[r2SCAN meta-GGA] AlRbSi (space group P-6m2, #187), in the CsAlSi lattice (remark: without LO-TO splitting): top zone-centre optical mode = 438 cm⁻¹
[rSCAN] Mo3S5Te (space group P31m, #157) (remark: doubtful: it includes the strain energy of another functional's geometry): enthalpy of formation = -0.68 eV/atom
[DFT (PBEsol)] GaInB2As4 (space group Amm2, #38), in the InGaB2P4 lattice: DOS within ~0.2 eV of EF = 0.048 states/eV per atom
[DFT (PBEsol)] CdSnSeTe (space group R-3m): D_calc = 6.851 g/cm3, mean nearest-neighbour distance = 2.941 angstrom, unit-cell parameter a = 4.232 angstrom, cell length c = 41.03 angstrom, mean Cd-site bond distance (CN = 6) = 2.930 angstrom
[r2SCAN meta-GGA] CuK4RbO2Te (space group P4/mmm, #123), in the RbK4CuO2Se lattice: calculated minimum vertical band gap = 1.494 eV
[r2SCAN meta-GGA] ZnCuPt2 (space group Pmmm, #47): enthalpy of formation = -0.41 eV/atom
[HSE06+D3(BJ)] ordered PtSe1.2Te0.8 (space group P3m1, #156): B0 = 88 GPa
[DFT (PBEsol)] RbKCaSnO4 (space group P2/m), +3% biaxial strain in the (001) plane: wavenumber of the lowest-lying optical phonon at the Brillouin zone centre (negative if imaginary) = 63.96 cm⁻¹, average electronic part of the relative permittivity = 3.804, isotropically averaged refractive index n(λ → ∞) = 1.950
[DFT-LDA] trichromium silicide (space group Fm-3m, #225) (remark: doubtful): atomic volume = 10.9 Å³/atom [experimental value: Cr3Si (Pm-3n): volume 11.81 Å³/atom (diffraction)]
[MS-B86bl] VZnSe2 (space group P-4m2), on the lattice of VMnSe2: DOS within ~0.4 eV of EF = 0.423 states/eV per atom, largest local spin magnetic moment μ_spin = 2.245 μB
[rVV10] ZrHfS3Te (space group P3m1, #156): wavenumber of the lowest-lying optical phonon at the Brillouin zone centre (negative if imaginary) = 19.63 cm⁻¹
[mTASK] GaNaP2Se3S3 (space group P1, #1): me* = 0.77 mₑ
[r2SCAN meta-GGA] MgCd4O5 (space group I4/m), +2% biaxial strain in the (100) plane: atomic volume = 12.6 Å³/atom
[r2SCAN meta-GGA] Cu2Al2S3Te (space group C2), +1.5% biaxial strain in the (100) plane: wavenumber of the lowest-lying optical phonon at the Brillouin zone centre (negative if imaginary) = 71.45 cm⁻¹, average electronic part of the relative permittivity = 6.721, isotropically averaged refractive index n(λ → ∞) = 2.593
[DFT-LDA] RhAlF6 (space group R-3, #148): enthalpy of formation = -2.69 eV/atom
[DFT (PBEsol)] Fr2RbK3H6 (space group Cm): εs = 9.9
[rigid-ion Morse (force field)] magnesium oxide (space group P3m1, #156): atomic volume = 12.1 Å³/atom [experimental value: MgO (Fm-3m): volume 9.34 Å³/atom (diffraction)]
[MACE-MPA-0 (machine-learned potential)] AuNbTi (space group P4/nmm, #129), under uniaxial strain of +0.8% in the [100] direction (remark: without LO-TO splitting): top zone-centre optical mode = 227 cm⁻¹
[r2SCAN meta-GGA] La2Na2SSe3 (space group P3m1, #156): direction-averaged hole mass mh (harmonic mean) = 0.846 mₑ
[PET-OMat-S (machine-learned potential)] Ni2CrIn3O6 (space group C2/m, #12): isotropic shear modulus μ (Hill approximation) = 50.68 GPa, E_Hill = 132.6 GPa, maximum zone-centre vibrational frequency of the computational cell = 593.6 cm⁻¹, mixing energy relative to InCrO2 and InNiO2 in the R-3m structure = -15.26 meV per atom, Poisson's ratio from the Hill-averaged bulk and shear moduli = 0.309, longitudinal wave velocity of the polycrystalline aggregate = 5.350 km/s
[r2SCAN meta-GGA] AgIrBa2C (space group P4/mmm, #123): DOS within ~0.2 eV of EF = 0.435 states/eV per atom, orientationally averaged unscreened plasma frequency = 3.882 eV, ab-plane unscreened plasma frequency = 2.389 eV, free-carrier plasma energy in the c direction = 5.815 eV, direction-averaged resistivity scaling figure of merit (ρ0λ) = 19.36 10⁻¹⁶ Ω m², ρλ perpendicular to the c-axis = 40.82 10⁻¹⁶ Ω m²
[DFT-LDA] Al2GaScN4 (space group Cmmm, #65), +2% equibiaxial strain in (100), other strain components zero: calculated electronic band gap = 2.07 eV
[PET-MAD-S 1.6 (machine-learned potential)] PbBaS2 (space group Pm, #6): wavenumber of the lowest-lying optical phonon at the Brillouin zone centre (negative if imaginary) = 54.14 cm⁻¹
[PET-OMAD-S (machine-learned potential)] Ge9C (space group R3m, #160), under uniaxial strain of +0.8% in the [0001] direction: wavenumber of the lowest-lying optical phonon at the Brillouin zone centre (negative if imaginary) = 43.63 cm⁻¹